DFT results

GaTe (space group R-3m) (-0.75% uniaxial strain along [11-20]) was studied in rVV10 (remark: without LO-TO splitting), where its top optical phonon equals 267 cm-1. In experiments on unstrained GaTe (C2/m), the highest zone-centre phonon is 284 cm⁻¹ (Raman scattering).